According to PBEsol, Lu2Si2O7 [C2/m] has a direction-averaged hole mass m_h (harmonic mean) of 2.723 m_0.
At the MACE-MPA-0 (machine-learned potential) level, tetragonal ScYN2 [P4/mmm] shows a lowest Γ-point phonon frequency excluding acoustic modes (imaginary reported as negative) of -81.59 cm^-1.
According to revTPSS, cubic AlMoCoTi [F-43m] (remark: doubtful: the cell isn't fully relaxed) has a DOS near E_F (about ±0.2 eV) of 1.040 states/eV per atom, a mean Fermi speed of 2.551 10⁵ m/s, a near-E_F spin polarization of -8.74 % and a maximum spin magnetic moment on a single atom of 1.382 μ_B.
At the PBEsol level, spinel Ni2ZnO4 shows a magnetic moment per atom of 0.29 μB/atom.
According to GFN1-xTB (tight binding), trigonal TiSi3C4 [P3m1] (biaxially strained by -0.8% in the (0001) plane) has a mean biaxial stress (tension positive) of -3.442 GPa.
According to HSE06, GaAs has a calculated min. direct gap of 1.135 eV. Measurements on it find a band gap of 1.42 eV (cubic, direct).
At the r²SCAN+rVV10 level, Sr2GeReO6 [P-3m1] (remark: not the ground state) shows a magnetic moment per atom of 0.30 μB/atom.
At the LAK level, hexagonal SbVAs2Cl2 [P-6m2] shows a magnetic moment per atom of 0.12 μB/atom.
According to HSE06, cubic HfPbO3 [Pm-3m] has a calculated min. direct gap of 3.554 eV. As measured, HfPbO3 (perovskite, Pbam) has a band gap of 3.4 eV (optical measurement).
At the PBEsol level, rhombohedral Mn3TeO6 [R3] shows a N(E_F) of 0.060 states/eV per atom, a near-E_F spin polarization of -66.75 % and a maximum spin magnetic moment on a single atom of 4.345 μ_B.
At the PBE level, hexagonal MoNbS4 [P-6m2] (remark: doubtful: it includes the strain energy of another functional's geometry) shows an E_f of -1.00 eV/atom.
At the MACE-MPA-0+D3(BJ) (machine-learned potential) level, K2Hg2BiSb [P-6m2] (remark: doubtful: it relaxed to a cell whose proportions differ from the given one's by over 8%; without LO-TO splitting) shows a maximum zone-center phonon frequency (no LO-TO splitting) of 123 cm^-1.
According to PBE, orthorhombic ZrGe2SiO8 [Cmm2] has a calculated min. direct gap of 2.517 eV.
According to GW (G0W0 from PBE), cubic CaZrO3 [Pm-3m] has a calculated band gap E_g of 4.76 eV.
According to PBE+D3, Al2NP [R3m] (-2% uniaxial strain along [1-100]) has an energy relative to the unstrained structure of 2.612 meV/atom and a σ (uniaxial, tension positive) of -2.598 GPa.
At the MACE-MPA-0 (machine-learned potential) level, rhombohedral AlGa4InP6 [R3] (biaxially strained by -1% in the (0001) plane) shows an energy relative to the unstrained structure of 2.329 meV/atom and a mean biaxial stress (tension positive) of -1.731 GPa.
According to LDA, InGaPAs [P3m1] (-3% uniaxial strain along [0001]) has a calculated band gap E_g of 0.33 eV.
According to PBEsol, tetragonal BaO2 has a lowest Γ-point phonon frequency excluding acoustic modes (imaginary reported as negative) of 163.1 cm^-1.
According to PBE, rhombohedral MnCdTe2 [R-3m] has a density ρ of 6.628 g/cm^3, a mean distance to the closest neighbouring atom of 2.935 Å, a unit-cell parameter a of 4.172 Å, a lattice constant c of 21.07 Å and an average Te-site bond length (6 nearest neighbors) of 2.984 Å.
At the LDA level, hexagonal VN [P6_3/mmc] (biaxially strained by -3% in the (0001) plane) shows a calculated band gap E_g of 0.00 eV. Experimentally, unstrained VN (NaCl type, Fm-3m) has a band gap of 0 eV (a metal, no gap).
At the PBEsol level, Sn2SiGeO8 [Immm] (-2.25% biaxial strain in the (001) plane) shows a calculated band gap E_g of 2.01 eV.
According to PBEsol, trigonal SnSi3C4 [P3m1] (biaxially strained by -3% in the (0001) plane) has a calculated band gap E_g of 0.54 eV.
At the PBE level, wurtzite CdSe [P63mc] (+1% uniaxial strain along [0001]) (remark: without LO-TO splitting) shows a maximum zone-center phonon frequency (no LO-TO splitting) of 171 cm^-1.
At the PET-OMAD-S (machine-learned potential) level, trigonal NbLiO3 (uniaxial strain ∥ [11-20]: -0.5%) (remark: without LO-TO splitting) shows a maximum zone-center phonon frequency (no LO-TO splitting) of 865 cm^-1. When unstrained NbLiO3 (R-3) is measured, the highest zone-centre phonon is 738 cm⁻¹ (powder, Raman scattering).